Simulation summary

LaNiO3 (space group R-3c), Ca substituting for La, 1 in 8
functional: DFT-PBEsol
N(E) within ~0.4 eV of E_F: 0.459 states/eV per atom
net spin magnetisation per cell: 0.000 Bohr magnetons
largest local magnetic moment (spin contribution): 0.000 Bohr magnetons

Hf2Ga2Al (space group Fdd2), (100) surface, 11.6 Å film
functional: hybrid DFT (HSE06)
work function Φ: 4.00 eV

ZrTi3Nb3, (001)-oriented film, slab thickness of about 15 Å, indexed in the ordered cell, Zr atoms nearest the surface replaced with Ta
functional: DFT (r2SCAN)
N(E) within ~0.2 eV of E_F: 1.235 states/eV per atom

Co4Pd5PtNi2 (space group P1)
functional: hybrid DFT (HSE06)
remark: doubtful: it includes the strain energy of another functional's geometry
formation enthalpy: -0.24 eV atom⁻¹

BaPt2Al2 (space group I4/mmm)
functional: SevenNet-l3i5 (machine-learned potential)
G_VRH: 22.02 GPa
E_VRH: 58.58 GPa
C11: 80.30 GPa
C12: 46.68 GPa
C13: 46.62 GPa
C33: 76.68 GPa

Sb4STe5, sheet
functional: hybrid DFT (HSE06)
remark: doubtful
CBM depth below vacuum: 4.02 eV

LiO2 (space group Pa-3)
functional: DFT-PBEsol
remark: doubtful: the cells may be in different spin or electronic states, so their differences needn't come from the stated change
calculated electronic band gap: 0.00 eV

Ta2Ru3Rh3 (space group Pm)
functional: HSEsol
calculated electronic band gap: 0.00 eV

PdAs2O6 (11-20) surface (space group P-31m), t_film = 7.3 Å
functional: DFT (r2SCAN)
average nearest-neighbor distance: 1.816 Å
slab thickness between the outermost nuclei: 6.600 Å
smallest interatomic separation: 1.702 Å

Ti2MnIn (space group P4/mmm)
functional: r²SCAN+rVV10
formation enthalpy: -0.23 eV atom⁻¹

Ag4CuS2 (0001) surface (space group R-3m), t_film = 21.3 Å
functional: DFT (r2SCAN)
surface energy: 0.18 J/m2

Fe3Ir (space group R-3m), V_Fe[0] center, 32 atoms per supercell
functional: DFT (r2SCAN)
avg. 1NN radial relaxation around the defect (+ outward, − inward): -0.062 Å
maximum atomic displacement in the host lattice: 0.070 Å

Hf2TaMoSi2 (space group Pmc2_1)
functional: DFT (r2SCAN)
N(E) within ~0.4 eV of E_F: 0.265 states/eV per atom

NaMg2AlS4 (100) surface (space group I-42m), t_film = 6.0 Å
functional: HISS
calculated smallest valence-to-conduction band gap at the same k-point: 3.367 eV

PbO2 (110) surface (space group C2/m), t_film = 8.8 Å
functional: TM
CBM depth below vacuum: 6.31 eV

In2HfSiO7 (space group Cm)
functional: DFT-PBEsol
calculated width of the largest electronic gap close to E_F: 2.722 eV
calculated highest occupied to lowest unoccupied eigenvalue gap: 2.722 eV

Lu2Si2O7 (space group C2/m), Ni_Si center, 1-in-6 replacement
functional: GAM
calculated width of the largest electronic gap close to E_F: 2.890 eV
calculated highest occupied to lowest unoccupied eigenvalue gap: 0.098 eV
measured: undoped Lu2Si2O7 (C2/m): optical gap 7.15 eV (10 K, exciton peak in synchrotron VUV luminescence excitation)

GdSI, Cl_S center in a sheet, 1-in-12 replacement
functional: DFT-PBEsol
net spin magnetisation per cell: 83 Bohr magnetons
largest local magnetic moment (spin contribution): 6.877 Bohr magnetons

thortveitite-type Sc2Si2O7, vanadium atom occupying a Si lattice site, 1-in-8 replacement
functional: r²SCAN+rVV10
net spin magnetisation per cell: 1 Bohr magnetons
largest local magnetic moment (spin contribution): 0.779 Bohr magnetons

WMo2Cr (space group F-43m)
functional: hybrid DFT (HSE06)
remark: doubtful
largest local magnetic moment (spin contribution): 0.003 Bohr magnetons

NaAlSn2O6 (space group R3)
functional: hybrid DFT (HSE06)
calculated electronic band gap: 3.74 eV

MgScTiS4 (space group Imma), F_S center (next to 1 Mg, 1 Sc and 2 Ti), 6.25% F substitution
functional: hybrid DFT (HSE06)
net spin magnetisation per cell: 5 Bohr magnetons
largest local magnetic moment (spin contribution): 1.144 Bohr magnetons

Pb8STe7 (space group P-1), V_Te[0] center (site 4 of 4), 32-atom cell, chemical potentials of the pure elements
functional: r²SCAN+SOC
remark: doubtful: it includes the strain energy of another functional's geometry
formation energy E_f: 1.92 eV

Mo2Pt4Ni3 (space group C2/m)
functional: DFT (r2SCAN)
N(E) within ~0.4 eV of E_F: 0.658 states/eV per atom

WMo3 (space group Fm-3m), Fe substituting for Mo (next to 4 Mo and 4 W), 4.17% Fe
functional: hybrid DFT (HSE06)
calculated highest occupied to lowest unoccupied eigenvalue gap: 0.000 eV
largest local magnetic moment (spin contribution): 3.106 Bohr magnetons

AlCl3, Zn_Al center in a sheet, 1-in-8 replacement
functional: DFT (r2SCAN)
substitution energy E_sub: 4.10 eV

SrNiAs2 (space group C2/c), P_As center (4-fold site), 1-in-16 replacement
functional: DFT-PBEsol
N(E) within ~0.4 eV of E_F: 0.396 states/eV per atom

Hf5ZrO2 (space group C2)
functional: MACE-MPA-0 (machine-learned potential)
bulk modulus B: 177 GPa

Cs4KRb3Cd8Sb4As4 (space group P1)
functional: hybrid DFT (HSE06)
ΔH_mix relative to CsRbCd2SbAs (P1) and CsKCd2SbAs (P1): 0.229 meV/atom

YPtAg (space group Cmcm)
functional: DFT (r2SCAN)
cell parameter a: 4.534 Å
b lattice parameter: 9.627 Å
length of lattice vector c: 5.608 Å
ρ: 10.63 g cm⁻³
average nearest-neighbor distance: 2.864 Å
smallest interatomic separation: 2.804 Å

ScHfZr2N (space group P2/m), Sn_Zr center, 1-in-12 replacement
functional: DFT-PBEsol
substitution energy E_sub: 1.03 eV

zincblende MgTe, Na_Mg center, 1-in-16 replacement
functional: SCAN+rVV10
remark: doubtful
net spin magnetisation per cell: 1 Bohr magnetons